Computed values

When CsKNaP (space group P-3m1) is calculated with DFT-r2SCAN (remark: without LO-TO splitting), the top zone-centre optical mode is 180 cm⁻¹. When PdPt2Sb2 (space group R-3m) (-2% uniaxial strain along [1-100]) is calculated with DFT-r2SCAN (remark: without LO-TO splitting), the top zone-centre optical mode is 178 cm⁻¹. When NiAlPSe (space group R3m) is calculated with PET-OMat-S (machine-learned potential) (remark: without LO-TO splitting), the top zone-centre optical mode is 432 cm⁻¹. When MnCo4Ga3 (space group R-3m) (-2.4% biaxial strain in the (0001) plane) is calculated with SevenNet-0 (machine-learned potential) (remark: without LO-TO splitting), the top zone-centre optical mode is 242 cm⁻¹. When BeHg3S4 (space group I-42m) (+1% biaxial strain in the (001) plane, other dimensions held) is calculated with HISS (remark: without LO-TO splitting), the top zone-centre optical mode is 480 cm⁻¹. When Hf4Al2CN (space group P-3m1) is calculated with PET-MAD-S 1.6 (machine-learned potential) (remark: without LO-TO splitting), the top zone-centre optical mode is 610 cm⁻¹. When Mg2ScPb (space group P4/mmm) (on the lattice of Mg2ScSn) is calculated with DFT-r2SCAN (remark: without LO-TO splitting), the top zone-centre optical mode is 274 cm⁻¹. When In2SnPb (space group I-4m2) (+2% uniaxial strain along [010], other dimensions held) is calculated with DFT-PBEsol (remark: without LO-TO splitting), the top zone-centre optical mode is 100 cm⁻¹. Experimentally, unstrained CuInO2 (3-layer polytype, R-3m) has a highest zone-centre phonon of 678 cm⁻¹ (powder, Raman). We ran DFT-r2SCAN on 3R-copper indium oxide (+2.4% shear strain between [0001] and [1-100]) (remark: without LO-TO splitting) and found that its top zone-centre optical mode is 671 cm⁻¹. We ran DFT-PBEsol on ordered Cd0.2Zn0.8S0.4Te0.6 (space group R3m) (remark: without LO-TO splitting) and found that its top zone-centre optical mode is 319 cm⁻¹. When Na6B2AsP3 (space group R3) is calculated with MACE-MPA-0 (machine-learned potential) (remark: without LO-TO splitting), the top zone-centre optical mode is 1099 cm⁻¹. When MgTi2O4 (space group Fd-3m) (+1% uniaxial strain along [001]) is calculated with DFT-PBEsol (remark: without LO-TO splitting), the top zone-centre optical mode is 643 cm⁻¹. When BeZn2S3 (space group P3m1) (at 1 GPa) is calculated with PBEsol+U+D3(BJ)-ATM (remark: without LO-TO splitting), the top zone-centre optical mode is 608 cm⁻¹. When CdHg2ZnTe4 (space group P-4m2) (-1% biaxial strain in the (110) plane) is calculated with DFT-PBEsol (remark: without LO-TO splitting), the top zone-centre optical mode is 173 cm⁻¹. When Ni2AgIn (space group P4/mmm) is calculated with DFT-r2SCAN (remark: without LO-TO splitting), the top zone-centre optical mode is 226 cm⁻¹. We ran SevenNet-0 (machine-learned potential) on CeAg2Cd (space group Fm-3m) (remark: without LO-TO splitting) and found that its top zone-centre optical mode is 95 cm⁻¹. We ran DFT-r2SCAN on Be3Hg5S6Se2 (space group P3m1) (remark: without LO-TO splitting) and found that its top zone-centre optical mode is 637 cm⁻¹. We ran DFT-HSE06 on TaRh3 (space group P63/mmc) (remark: without LO-TO splitting) and found that its top zone-centre optical mode is 262 cm⁻¹. We ran r2SCAN+D3(BJ) on CuAu-ordered copper aluminum selenide (remark: without LO-TO splitting) and found that its top zone-centre optical mode is 379 cm⁻¹. When CaNiCu4 (space group P-6m2) is calculated with DFT-PBEsol (remark: without LO-TO splitting), the top zone-centre optical mode is 284 cm⁻¹. When Hf2TiMnAl3 (space group P6mm) (+2% uniaxial strain along [11-20]) is calculated with MACE-MPA-0 (machine-learned potential) (remark: without LO-TO splitting), the top zone-centre optical mode is 371 cm⁻¹. When Ru4CoAl5 (space group P4/mmm) is calculated with DFT-PBEsol (remark: without LO-TO splitting), the top zone-centre optical mode is 387 cm⁻¹. In experiments on MgTiO3 (R-3), the highest zone-centre phonon is 714 cm⁻¹ (powder, 293 K, Raman spectroscopy). We ran PET-OMAD-S (machine-learned potential) on MgTiO3 (magnesium titanium trioxide) (space group C2/m) (remark: without LO-TO splitting) and found that its top zone-centre optical mode is 831 cm⁻¹. When LiNi2P2 (space group I4/mmm) (+4.5% biaxial strain in the (001) plane) is calculated with optB88-vdW (remark: without LO-TO splitting), the top zone-centre optical mode is 415 cm⁻¹.